Simulation summary

We ran GGA-PBE on InP (P6$_3$mc, No. 186) (in the unit cell of InAs) and found that its lowest optical phonon frequency at Γ (imaginary shown as negative) is 56.37 cm⁻¹.
When Li$_2$Sr$_6$SbAsO$_{12}$ (R$\bar{3}$, No. 148) (+0.8% biaxial strain parallel to (11$\bar{2}$0)) is calculated with r2SCAN+SOC, the CBM effective mass is 0.45 mₑ.
We ran PBE0 on Zn2VAsO7 (C2/m) (C2/m order with 0% unlike pairs) and found that its calculated band gap is 4.4 eV.
We ran PET-OMat-S (machine-learned potential) on EuZnSiSe$_4$ (Ama2, No. 40) (-0.5% biaxial strain parallel to (010)) and found that its E$_{strained}$ − E$_{unstrained}$ is 0.283 meV/atom and its average in-plane stress (tensile positive) is -0.326 GPa.
When Co$_2$Au$_3$ (R$\bar{3}$m, No. 166) is calculated with r2SCAN meta-GGA, the electronic density of states near the Fermi level (within about 0.2 eV) is 0.681 states/eV per atom, the spin polarisation of the electronic states near the Fermi level is -61.86 % and the largest single-site spin moment (m$_{max}$) is 2.119 μ_B.
We ran SevenNet-l3i5+D3(BJ) (machine-learned potential) on NaVO$_2$ (R$\bar{3}$m, No. 166) (+1.5% biaxial strain parallel to (001)) (remark: not the ground state) and found that its lowest optical phonon frequency at Γ (imaginary shown as negative) is 149.8 cm⁻¹.
When InGa$_2$PBi$_2$ (I$\bar{4}$m2, No. 119) (in the unit cell of InGa$_2$PSb$_2$) is calculated with GGA-PBEsol, the mean distance to the closest neighbouring atom is 2.559 Å and the mean Bi-site bond distance (CN = 4) is 2.715 Å.
When Nb2O5 (I4/mmm) is calculated with r2SCAN meta-GGA, the mean atomic volume is 19 Å³ per atom. As measured, Nb2O5 (C2/c) has a volume of 11.91 Å³/atom (diffraction).
When MgZnO2 (R-3m) (+1.2% uniaxial strain along [0001]) is calculated with PBE0@PBE, the calculated band gap is 4.8 eV. As measured, Mg0.5Zn0.5O (alloy) has a band gap of 4.5 eV (film).
When CuSbC2O6 (R-3) is calculated with GGA-PBEsol, the directional harmonic mean hole mass ⟨1/m$_h$*⟩⁻¹ is 2.474 mₑ.
We ran GGA-PBE on KLuSTe (R3m) and found that its density is 5.233 g/cm3, its mean distance to the closest neighbouring atom is 2.951 Å, its lattice parameter a is 4.178 Å, its length of lattice vector c is 23.53 Å and its mean Lu-site bond distance (CN = 6) is 2.888 Å.
We ran GGA-PBEsol on periclase (MgO) and found that its shear modulus (VRH average) is 127.6 GPa, its E$_{VRH}$ is 302.8 GPa, its ν$_H$ is 0.187, its isotropic aggregate V$_P$ is 9.608 km/s, its transverse acoustic velocity v$_T$ in polycrystalline form is 5.962 km/s and its Debye temperature Θ$_D$ from the average sound velocity is 929.7 K. In the lab, it shows a shear modulus of 130.8 GPa (periclase, 298 K), a Young's modulus of 332 GPa (polycrystal), a Poisson's ratio of 0.18 (295 K, Voigt-Reuss-Hill average of measured elastic constants), a longitudinal speed of sound of 9.7 km/s (rock salt, polycrystal), a transverse speed of sound of 6.04 km/s (isotropic average) and a Debye temperature of 946 K (limit as T approaches 0 K).
When RbKRhF6 (F-43m) is calculated with GGA-PBEsol, the electronic density of states near the Fermi level (within about 0.2 eV) is 0.801 states/eV per atom, the spin polarisation of the electronic states near the Fermi level is -99.38 % and the largest single-site spin moment (m$_{max}$) is 0.684 μ_B.
When Re$_{13}$FeB$_6$ (P3m1, No. 156) is calculated with GGA-PBE, the largest single-site spin moment (m$_{max}$) is 1.210 μ_B.
We ran GGA-PBEsol on Zn$_4$ZrSb$_2$As$_2$ (P4/mmm, No. 123) (-1.5% biaxial strain parallel to (001)) and found that its mean atomic volume is 21 Å³ per atom.
When CoNiCu (P3m1, No. 156) (-1.5% biaxial strain parallel to (10$\bar{1}$0)) is calculated with EAM (force field), the mean atomic volume is 11 Å³ per atom.
We ran vdW-DF-cx on AgCu3O2 (R-3m) and found that its directional harmonic mean hole mass ⟨1/m$_h$*⟩⁻¹ is 0.538 mₑ, its c$_{11}$ is 112.6 GPa, its c$_{12}$ is 82.47 GPa, its c$_{13}$ is 94.24 GPa and its c$_{33}$ is 121.2 GPa.
We ran GGA-PBEsol on low-temperature 4H-SrMnO$_3$ (remark: not the ground state) and found that its magnetic moment is 0.6 μB/atom.
We ran GGA-PBEsol on Mg2CuO3 (P-3m1) and found that its density is 4.747 g/cm3, its mean distance to the closest neighbouring atom is 2.096 Å, its lattice parameter a is 2.987 Å, its length of lattice vector c is 7.251 Å and its mean Cu-site bond distance (CN = 6) is 2.121 Å.
When InAl3C3 (P-6m2) is calculated with DFT-LDA, the electronic density of states near the Fermi level (within about 0.2 eV) is 0.266 states/eV per atom.
When Sn$_2$SSe$_2$Te (P3m1, No. 156) (-1% biaxial strain parallel to (0001)) is calculated with PBE+D3(BJ), the lattice parameter a is 3.816 Å, the length of lattice vector c is 12.13 Å, the density is 6.027 g/cm3, the mean distance to the closest neighbouring atom is 2.729 Å, the smallest first-neighbour distance of sulfur is 2.632 Å and the distance from sulfur to the furthest atom in its first coordination sphere is 2.632 Å.
We ran PBE+D3 on ordered Cd$_{0.25}$Zn$_{0.75}$O (Cm, No. 8) and found that its CBM effective mass is 0.09 mₑ.
We ran HSE03 on HMnO$_2$ (Pmn2$_1$, No. 31) (remark: not the ground state) and found that its calculated band gap is 1.9 eV.
We ran GFN1-xTB (tight binding) on ZrS$_2$ (P2$_1$/c, No. 14) (-0.8% biaxial strain parallel to (010)) and found that its directional harmonic mean hole mass ⟨1/m$_h$*⟩⁻¹ is 0.753 mₑ, its E$_{strained}$ − E$_{unstrained}$ is 0.591 meV/atom and its average in-plane stress (tensile positive) is -0.562 GPa.